Compound & Space group & Case & observed & Method & Remark & Result \\
\hline
TiO2 & Pnma & - & TiO2 (anatase, I41/amd): band gap = 3.23 eV & GGA-PBE & - & calculated band gap 2.98 eV \\
Al2NP & R3m & (0001)-plane biaxial strain: -1% & - & HSE03 & - & calculated band gap 0.00 eV \\
Si2GeO6 & C222 & -2% biaxial strain in the (100) plane & - & GGA-PBEsol & doubtful & hole mass (harmonic mean over directions) 2.735 m_e \\
GeSi2C2 & R3m & at 1.5 GPa & - & DFT-LDA & - & volume 11.9 Å³ per atom \\
AuCrS2 & R3m & - & - & revPBE & - & largest spin moment on one atom 2.708 μB \\
PtPdSe2S2 & P21/c & ε_biax = +1.6% in the (001) plane, all other strains zero & - & GGA-PBEsol & - & mean distance to the nearest neighbour 2.294 Å; shortest distance from Pd to its first shell of neighbours 2.350 Å; longest distance from Pd to its first shell of neighbours 2.425 Å \\
ordered In1.5Al0.5O3 & R-3 & ordered, space group R3, 12% unlike pairs & - & GGA-PBE & - & electron effective mass 0.19 electron masses \\
La2CrVO6 & R-3 & - & - & GGA-PBEsol & not the ground state & density of states within about 0.2 eV of the Fermi level 0.622 states/eV per atom; spin polarisation near the Fermi level 98.34 %; largest spin moment on one atom 2.301 μB \\
InAlAsBi & Pmm2 & - & - & PET-MAD-S 1.6+D3(BJ) (machine-learned potential) & - & volume 29.6 Å³ per atom \\
cubic perovskite MgSnO3 & - & - & - & GGA-PBEsol & doubtful & hole mass (harmonic mean over directions) 1.200 m_e \\
SrCoPO2 & P4/mmm & - & - & revPBE & - & magnetic moment 0.22 μB per atom \\
TaRu3C4 & Cmmm & - & - & vdW-DF-cx & doubtful: it includes the strain energy of another functional's geometry & formation energy 0.44 eV per atom \\
VNiGe2Si2 & F222 & - & - & GGA-PBE & - & volume 13.9 Å³ per atom \\
SmY & P63/mmc & - & - & MACE-MPA-0 (machine-learned potential) & not the ground state & lowest optical phonon at the zone centre (negative if imaginary) 48.62 cm⁻¹ \\
ordered In0.375Ga0.625N & Pm & - & - & vdW-DF-C09 & - & hole mass (harmonic mean over directions) 0.252 m_e \\
In2Te3 & Imm2 & under uniaxial strain of +2% in the [001] direction & unstrained In2Te3 (F-43m): volume = 35.18 Å³/atom (diffraction) & GGA-PBE & - & volume 38.7 Å³ per atom \\
Ga3PAsSb & P3m1 & - & - & GGA-PBEsol & doubtful & density of states within about 0.2 eV of the Fermi level 0.032 states/eV per atom \\
MgCd2Te3 & P3m1 & - & - & PET-OMAD-S (machine-learned potential) & - & formation energy -0.53 eV per atom \\
MgAl2S2Se2 & R-3m & -1.6% biaxial strain in the (0001) plane & - & DFT-LDA & - & hole mass (harmonic mean over directions) 0.854 m_e; energy relative to the unstrained cell 4.659 meV/atom; mean in-plane stress, positive in tension -2.189 GPa \\
cubic BaTiO3 & Pm-3m & - & Young's modulus = 120 GPa (cubic, ceramic, above Tc), C11 = 214 GPa (cubic), C12 = 140 GPa (cubic), C44 = 119 GPa (cubic); BaTiO3 (tetragonal, P4mm): shear modulus = 67 GPa (293 K, polycrystal average from single-crystal data) & rigid-ion Morse (force field) & - & shear modulus (Hill average) 87.75 GPa; Young's modulus (Hill average) 223.2 GPa; elastic constant C11 227.5 GPa; elastic constant C12 130.5 GPa; elastic constant C44 130.5 GPa \\
YSc2In2N5 & P-1 & - & - & SevenNet-l3i5 (machine-learned potential) & - & volume 12.9 Å³ per atom \\
Co3Au3PdZn & P4mm & - & - & GGA-PBEsol & - & magnetic moment 0.68 μB per atom \\
MnFe2Ni9 & P4/mmm & +1% biaxial strain in the (001) plane, other dimensions held & - & GGA-PBEsol & - & density of states within about 0.4 eV of the Fermi level 0.855 states/eV per atom; spin polarisation near the Fermi level -36.02 %; largest spin moment on one atom 3.259 μB; energy relative to the unstrained cell 3.080 meV/atom; mean in-plane stress, positive in tension 4.487 GPa \\
ordered Sc0.5In0.5N & Cmmm & - & - & PET-OMat-S (machine-learned potential) & without LO-TO splitting & highest zone-center phonon 557 cm⁻¹ \\